Ta2O5 [Pbam] by SevenNet-0 (machine-learned potential) → atomic volume 18.6 A^3/atom [experiment: Ta2O5 (Pmmm): volume 12.73 Å³/atom (diffraction)]
orthorhombic V-W compound VW3 [Cmmm, no. 65], +0.8% biaxial strain in the (010) plane by DFT (PBEsol) → atomic volume 15.2 A^3/atom